Simulation summary

When α-tungsten(VI) oxide (P4/nmm, tetragonal) is calculated with DFT (r2SCAN) (remark: without LO-TO splitting), the top zone-centre optical mode is 1054 1/cm.

We ran DFT (r2SCAN) on SrNpN3 (Ibam) (remark: without LO-TO splitting) and found that its top zone-centre optical mode is 838 1/cm.

When monoclinic KI2Cl (P2/m, monoclinic) is calculated with r²SCAN+rVV10 (remark: without LO-TO splitting), the top zone-centre optical mode is 188 1/cm.

We ran DFT (r2SCAN) on alpha-tribasic sodium phosphate (P-421c, tetragonal) (remark: without LO-TO splitting) and found that its top zone-centre optical mode is 1093 1/cm.

When B-tantala is calculated with DFT (r2SCAN) (remark: without LO-TO splitting), the top zone-centre optical mode is 958 1/cm.

When NaN3 (P4/mbm) is calculated with DFT (r2SCAN) (remark: without LO-TO splitting), the top zone-centre optical mode is 2171 1/cm.

We ran r²SCAN+rVV10 on CsKSe3 (Cmc21) (remark: without LO-TO splitting) and found that its top zone-centre optical mode is 257 1/cm.

When cubic cesium aluminate (CsAlO2) (Fd-3m, cubic) is calculated with DFT (r2SCAN) (remark: without LO-TO splitting), the top zone-centre optical mode is 902 1/cm.

We ran DFT (r2SCAN) on orthorhombic potassium triselenide (K2Se3) (Cmc21, orthorhombic) (remark: without LO-TO splitting) and found that its top zone-centre optical mode is 251 1/cm.

When monoclinic NaLi3(SO4)2 (P21, monoclinic) is calculated with DFT (r2SCAN) (remark: without LO-TO splitting), the top zone-centre optical mode is 1195 1/cm.

We ran r²SCAN+rVV10 on tetragonal Tl2CdSnTe4 (I-42m, tetragonal) (remark: without LO-TO splitting) and found that its top zone-centre optical mode is 191 1/cm.

When tetragonal LiIn4F5 (I4/m, tetragonal) is calculated with DFT (r2SCAN) (remark: without LO-TO splitting), the top zone-centre optical mode is 367 1/cm.

When AgScS2 (R-3m) is calculated with DFT (r2SCAN) (remark: without LO-TO splitting), the top zone-centre optical mode is 304 1/cm.

We ran hybrid DFT (HSE06) on rhombohedral Lu2(BO3)F3 (R32, rhombohedral) (remark: without LO-TO splitting) and found that its top zone-centre optical mode is 1244 1/cm.

We ran DFT (r2SCAN) on brannerite-type ZnV2O6 (C2/m) (remark: without LO-TO splitting) and found that its top zone-centre optical mode is 950 1/cm. When ZnV2O6 (C2/m) is measured, the highest zone-centre phonon is 914 cm⁻¹ (powder, Raman).

When Rb2HfI4Br2 (I4/mmm) is calculated with DFT (r2SCAN) (remark: without LO-TO splitting), the top zone-centre optical mode is 206 1/cm.